Simulation summary

- NbSc2B6 in P6/mmm, #191: hybrid DFT (HSE06) (remark: doubtful: it includes the strain energy of another functional's geometry) E_form -0.98 eV/atom
- NiHfP in P-6m2, #187, -1.2% equibiaxial strain in (0001): r²SCAN-L atomic volume 14.2 A^3/atom
- Ge in I4/mmm, #139: vdW-DF3-opt1 density of states within about 0.2 eV of the Fermi energy 0.466 states/eV per atom, average Fermi velocity 15.57 10⁵ m/s
- PtIrMg4Si2 in P-6m2, #187: DFT-PBEsol (remark: without LO-TO splitting) maximum zone-center phonon frequency (no LO-TO splitting) 359 1/cm
- ordered Ba0.5Sr0.5Cl2 in P4/mmm, #123, 1:1 superlattice: DFT-PBEsol (remark: doubtful: two programs disagree under PBEsol) effective mass of electrons 0.51 m0
- FeMn2Ge in P4/mmm, #123: PBEsol+SOC magnetization M 1.45 Bohr magnetons per atom
- PtN2O2 in R-3m, at 3 GPa: r²SCAN+D3(BJ) atomic volume 12.5 A^3/atom
- Cu4CdO5 in I-4m2, #119: DFT-PBEsol E_form -0.52 eV/atom
- Hf2S in P6_3/mmc, #194: AM05 atomic volume 18.8 A^3/atom
- Ni3Fe2 in I4/mmm, #139: PBEsol+SOC magnetization M 1.42 Bohr magnetons per atom; vs lab value: Fe0.4Ni0.6 (alloy, Fm-3m): saturation moment per atom = 1.5 μB (magnetisation)
- GeTe2 in Fdd2, -3% biaxial strain in the (001) plane: PET-OMat-S+D3(BJ) (machine-learned potential) atomic volume 33.7 A^3/atom
- AlGa2InAs4 in P-4m2, #115: GFN1-xTB (tight binding) atomic volume 23.9 A^3/atom
- WNbSbP in Imm2, #44, in the NbWAsP lattice: DFT-PBEsol electrical resistivity at 300 K 19.1 uOhm cm
- Pb2SrBr5Cl in Cm, #8, in the CaPb2Br5Cl lattice: DFT-PBEsol lowest zone-centre optic mode frequency (negative when imaginary) 20.94 1/cm, ε∞ (isotropic average) 4.401, isotropically averaged refractive index n(λ → ∞) 2.098
- NaCs3Fr2H6 in Cm, #8: PET-MAD-S 1.6+D3(BJ) (machine-learned potential) E_form -0.19 eV/atom
- PdRuYSi2 in I-4m2, #119: hybrid DFT (HSE06) calculated bandgap 0.00 eV
- orthorhombic perovskite NbKO3: DFT (r2SCAN) a-axis lattice constant 3.966 Å, cell length b 5.715 Å, unit-cell parameter c 5.741 Å, crystal density 4.594 g/cm³, average distance from each atom to its closest neighbor 2.071 Å, shortest bond length from Nb to its first coordination sphere 1.873 Å; vs lab value: a = 3.973 Å (orthorhombic perovskite, ceramic, 300 K, powder XRD, on the paper's own axes), density = 4.64 g/cm³ (rhombic)
- PtSb2 in Pnnm: hybrid DFT (HSE06) atomic volume 23.4 A^3/atom; vs lab value: PtSb2 (Pa-3): volume = 22.28 Å³/atom (diffraction)
- Mg2SO in Cmmm, #65: DFT-PBEsol (remark: without LO-TO splitting) maximum zone-center phonon frequency (no LO-TO splitting) 535 1/cm
- Zr2Mo in C2/m, on the lattice of Ti2Mo: hybrid DFT (HSE06) density of states within about 0.2 eV of the Fermi energy 0.914 states/eV per atom, average Fermi velocity 5.033 10⁵ m/s
- SnS2 in R-3m, #166: N12-SX calculated smallest valence-to-conduction band gap at the same k-point 2.548 eV; vs lab value: SnS2 (CdI2 type, P-3m1): smallest direct gap = 2.88 eV (single crystal, forbidden direct transitions, optical absorption)
- RuPdAlGa in Pmmm: TPSS E_form -0.70 eV/atom
- ordered K2Se0.5Te0.5 in P4/mmm, #123: PET-MAD-S 1.6 (machine-learned potential) atomic volume 41.1 A^3/atom
- In2RbCsBr6 in Cm, #8: DFT (r2SCAN) atomic volume 43.2 A^3/atom